At the r²SCAN level, the (001) surface of BaGeO3 (space group P212121) (6.4 Å film) shows an average nearest-neighbor distance ⟨dNN⟩ of 1.931 Å, a slab thickness d between the centres of the outermost atoms of 4.329 Å and a closest atom–atom distance of 1.711 Å.
According to SCAN, neutral H_i in cubic Ru (space group Fm-3m, no. 225) (27-atom supercell, referenced to the pure elements) (remark: doubtful: it includes the strain energy of another functional's geometry) has a formation energy of 0.1 eV.
At the RPBE level, the (0001) face of trigonal Cu2ZrP2 (copper zirconium phosphide) (space group P-3m1, no. 164) (6.1 Å thick film) shows a work function Φ of 4.1 eV.
At the GGA-PBE level, Al substituting for Ge in MnNiGe (space group P63/mmc) (under -2% of biaxial strain in the (0001) plane (on the ordered crystal's own axes), 16.7% Al) shows an average DOS within approximately ±0.4 eV of the Fermi level of 0.668 states/eV per atom, a spin polarization P close to the Fermi level of -20.27 %, a total spin magnetic moment of the cell of 16.69 μB and a maximum local spin moment of 2.733 μB.
At the HSE06@PBE level, a (010)-oriented monoclinic CSi2N4 surface (space group P2_1/m, no. 11) (4.1 Å thick film) shows a calculated band gap Eg of 2.0 eV.
At the GGA-PBE level, tetragonal Ba2SrTi3O9 (barium strontium titanium oxide) (space group P4mm, no. 99) shows a unit cell dimension a of 3.973 Å and a lattice parameter c of 12.34 Å.
According to GGA-PBE, the (0001) face of rhombohedral ScInO3 (scandium indium oxide) (space group R-3, no. 148) (4.8 Å thick film) has an average nearest-neighbor distance ⟨dNN⟩ of 2.030 Å, a slab thickness d between the centres of the outermost atoms of 3.190 Å and a closest atom–atom distance of 2.011 Å.
According to WC, rhombohedral LaAlFe2O6 (lanthanum aluminum iron oxide) (space group R32, no. 155) has an average DOS within approximately ±0.4 eV of the Fermi level of 0.449 states/eV per atom, a spin polarization P close to the Fermi level of -64.88 % and a maximum local spin moment of 2.591 μB.
According to DFT-LDA, neutral H_i in L12 FeNi3 (32 atoms/cell) has a maximum displacement of a host atom from its unrelaxed position of 0.034 Å.
At the r2SCAN0+D4 level, α-quartz SiO2 (space group P3_221, no. 154) shows a calculated band gap Eg of 8.8 eV. As measured, it has a band gap of 9.0 eV (quartz, approximate).
According to MEAM (force field), the (001) surface of CoFe (space group Imma) (4.0 Å film) has a γ_surf of 2.4 J/m^2.
At the GGA-PBE level, the (10-11) surface of GaAlO3 (space group R-3) (4.1 Å film) shows a VBM depth below vacuum of 6.1 eV.
According to DFT-LDA, Ti_Zr in tetragonal ZrHf2CN2 (space group I4/mmm, no. 139) (1-in-5 replacement) (remark: doubtful: it includes the strain energy of another functional's geometry) has a substitution energy of 0.0 eV.
According to HSE06@PBE, the (010) face of monoclinic AlTaO4 (aluminum tantalum oxide) (space group C2/c, no. 15) (10.0 Å thick film) has a calculated Eg^dir of 5.179 eV.
At the revPBE level, the (010) surface of CsPbBr3 (space group Pnma) (4.5 Å film) shows a VBM depth below vacuum of 5.8 eV. As measured, CsPbBr3 (orthorhombic perovskite, Pnma) has an ionisation energy of 6.53 eV (film, UPS with fitted band onset).
According to LAK, P_C in rhombohedral PbGeCSi (space group R3m, no. 160) (doped with 14.3% phosphorus) has an average DOS within approximately ±0.4 eV of the Fermi level of 0.117 states/eV per atom.
At the GGA-PBEsol level, a (0001)-oriented trigonal intermetallic WCoAl surface (space group P3_112, no. 151) (8.5 Å thick film) shows a work function Φ of 4.5 eV.
According to r²SCAN, neutral V_Ge (site 5 of 7) in trigonal Ge7Si5 (space group P3m1, no. 156) (Si-rich limit, 48-atom supercell) (remark: doubtful) has a formation energy of 2.6 eV.
According to GGA-PBEsol, Mn_Ir (next to 4 Co and 8 Ir) in tetragonal intermetallic CoIr (space group P4/nmm, no. 129) (doped with 25% manganese) has an average DOS within approximately ±0.4 eV of the Fermi level of 1.276 states/eV per atom, a spin polarization P close to the Fermi level of -30.11 %, a total spin magnetic moment of the cell of 9.168 μB and a maximum local spin moment of 2.436 μB.
According to GGA-PBEsol, the (001) surface of AgP2 (space group P21/c) (10.7 Å film) has an average nearest-neighbor distance ⟨dNN⟩ of 2.256 Å, a slab thickness d between the centres of the outermost atoms of 9.569 Å and a closest atom–atom distance of 2.107 Å.
At the MACE-MPA-0+D3(BJ) (machine-learned potential) level, Li substituting for Zn in MgZnTe2 (space group R3m) (1 in 7) shows a substitution energy of -0.7 eV.
At the r²SCAN level, HfTiSi4 (space group F222) shows an average DOS within approximately ±0.4 eV of the Fermi level of 0.313 states/eV per atom.
At the GGA-PBEsol level, Pb_Bi in cubic intermetallic CsBi2 (space group Fd-3m, no. 227) (1-in-16 replacement) shows an average DOS within approximately ±0.4 eV of the Fermi level of 0.471 states/eV per atom.
At the GGA-PBE level, W2MoO9 (space group Cmmm) shows a volume of 15 A^3/atom.